First-principles data

Q: What does PBEsol give for cubic Cu4RhW (space group F-43m)?
A: The lowest optical phonon frequency at Γ (imaginary shown as negative) is 96.09 cm⁻¹, the λep is 0.724 and the electronic MFP λe (T = 300 K) is 1.945 nm.

Q: What does r2SCAN+SOC give for tetragonal Cd2SeTe (space group I-42d) (at 1.5 gigapascals)?
A: The volume is 30.9 Å^3/atom.

Task: estimate the PBEsol result for tetragonal ZnRb2H4 (space group I4/mmm).
Answer: me* 0.33 m0

Q: What does PBEsol give for hexagonal Ba2Zn2SiPb (space group P-6m2) (remark: without LO-TO splitting)?
A: The highest Γ-point phonon frequency is 218 cm⁻¹.

Q: What does r2SCAN give for A15 AuTa3 (uniaxially strained by +1% along [001]) (remark: without LO-TO splitting)?
A: The highest Γ-point phonon frequency is 224 cm⁻¹.

Q: What does MS-PBEl give for trigonal Ga3NAs2 (space group P3m1) (+1.2% equibiaxial strain in (10-10))?
A: The DOS within ~0.2 eV of EF is 0.095 states/eV per atom, the E_strain is 2.415 meV/atom and the average of the two in-plane principal stresses (tension taken as positive) is 1.565 GPa.

Q: What does B3PW91 give for LiLaTe2 (space group R-3m)?
A: The calculated smallest direct gap is 3.066 eV.

Task: estimate the r2SCAN result for orthorhombic AlBNP (space group Pmm2).
Answer: DOS within ~0.2 eV of EF 0.152 states/eV per atom, Fermi velocity averaged over the Fermi surface 8.865 10⁵ m/s, directionally averaged bare plasma frequency 5.643 eV and direction-averaged ρλ 15.26 10⁻¹⁶ Ω m²

Q: What does r2SCAN give for Mo3WO12 (space group P1) (+1.5% biaxial strain in the (001) plane) (remark: without LO-TO splitting)?
A: The highest Γ-point phonon frequency is 1038 cm⁻¹.

Q: What does r2SCAN give for Ti3Zr3Au2 (space group R32)?
A: The E_f is -0.36 eV/atom.

Task: estimate the Stillinger-Weber (force field) result for Hg4SSe2Te (space group R3m).
Answer: volume 28.6 Å^3/atom

Q: What does HSE12s+SOC give for orthorhombic TiAg2Cs2S4 (space group C222)?
A: The volume is 28.9 Å^3/atom.
Experimentally, TiAg2Cs2S4 (P42/mcm) has a volume of 27.35 Å³/atom (153 K, diffraction).

Task: estimate the LDA result for tetragonal AgHf3 (space group P4/mmm).
Answer: DOS within ~0.2 eV of EF 0.728 states/eV per atom

Q: What does PET-MAD-S 1.6 (machine-learned potential) give for trigonal Al3Au2 (space group P-3m1)?
A: The volume is 17.6 Å^3/atom.

Task: estimate the r2SCAN+rVV10 result for monoclinic CoK2F2Br2 (space group C2/m) (+2% equibiaxial strain in (001)) (remark: doubtful: the cell isn't fully relaxed).
Answer: magnetization M 0.43 μB/atom

Task: estimate the r2SCAN+SOC result for MoNi5 (space group Cmmm) (at 4 GPa).
Answer: calculated energy gap 0.00 eV